Task: estimate the vdW-DF2 result for HfTi4C2N3 (space group R3m) ((0001) plane strained biaxially by +0.5%).
Answer: average DOS within approximately ±0.2 eV of the Fermi level 0.306 states/eV per atom

Q: What does DFT (r2SCAN) give for In2PAs (space group Cm)?
A: The effective mass of electrons is 0.03 m_e.

Experiment gives Ti4FeS8 (C2/m) at ambient pressure a volume of 17.82 Å³/atom (diffraction).
Q: What does DFT (PBEsol) give for Ti4FeS8 (space group C2/m) (under 10 GPa)?
A: The V/N is 14.6 Å^3/atom.

Task: estimate the DFT (PBE) result for KSnF3 (space group Pm-3m) (remark: doubtful).
Answer: effective mass of electrons 0.39 m_e

Q: What does DFT (r2SCAN) give for SiGe (space group P63/mmc)?
A: The formation energy per atom is 0.47 eV atom⁻¹.

Task: estimate the DFT (PBE) result for Cu2InScO4 (space group P-31m) (+3% strain along the [0001] axis, no transverse cell relaxation).
Answer: mean nearest-neighbour (NN) spacing 1.966 Å, minimum first-shell coordination distance d_min of O 1.886 Å and maximum distance from O to its first-shell neighbors 1.892 Å

Q: What does LAK give for a 2D sheet of AsSbSTe2 (under an in-plane biaxial strain of +1.5%)?
A: The harmonic mean of the directional hole effective masses is 0.583 m_e, the strain energy per atom is 3.683 meV/atom and the mean in-plane 2D stress (positive = tensile) is 1.311 N/m.

Q: What does HSE06@PBE give for Tl2Ge2Br3I3 (space group Cm)?
A: The theoretical band gap is 0.87 eV.